KCu4Se3 (P4/mmm) by revPBE -> V/N 21 Å3/atom
TiNbO4 (I-4m2, #119), +2.4% (001) biaxial strain by PBEsol -> V/N 12 Å3/atom
MgSiO3 (Cm, #8), under 2.5 GPa by rigid-ion Morse (force field) -> V/N 10 Å3/atom; vs experimental value: MgSiO3 (Pbca) at ambient pressure: volume = 10.43 Å³/atom (diffraction)
HfTi3O8 (Immm, #71), +2.4% (001) biaxial strain by GFN1-xTB (tight binding) -> V/N 10 Å3/atom
Ga3AlO6 (R3), +2.4% uniaxial strain along [11-20] by SevenNet-l3i5 (machine-learned potential) -> V/N 10 Å3/atom
Na4Mn2O5 (Fddd) by PBE+U -> V/N 13 Å3/atom; vs experimental value: volume = 12.05 Å³/atom (diffraction)
Zn2STe (P3m1, #156), -0.75% (11-20) biaxial strain by PET-OMat-S (machine-learned potential) -> V/N 25 Å3/atom
GeSiN2O (P2_1, #4), uniaxial strain ∥ [010]: +1% by PBEsol -> V/N 13 Å3/atom
RbKCa2F6 (Fm-3m, #225) by PET-OMat-S (machine-learned potential) -> V/N 18 Å3/atom
KAuO2 (P-3m1) by MACE-MPA-0 (machine-learned potential) -> V/N 16 Å3/atom; vs experimental value: KAuO2 (Pmmm): volume = 15.75 Å³/atom (diffraction)
WCu (Pm-3m) by PBE -> V/N 14 Å3/atom
AgScF4 (P4/mmm, #123), under 8 GPa by LDA -> V/N 15 Å3/atom